DFT results

According to r²SCAN+U+rVV10, Ca2Fe2O5 in I-42m, No. 121 has a volume of 13 Å³/atom. In experiments on Ca2Fe2O5 (Pnma), the volume is 12.40 Å³/atom (diffraction).
At the DFT (r2SCAN) level, MgAl2SiAs4 in Cmc21, No. 36 shows a volume of 23 Å³/atom.
At the r²SCAN+rVV10 level, TlLuS2 in P63/mmc, No. 194 shows a volume of 25 Å³/atom.
According to DFT (r2SCAN), LaMg2FeNi8 in R-3m, No. 166 has a volume of 14 Å³/atom.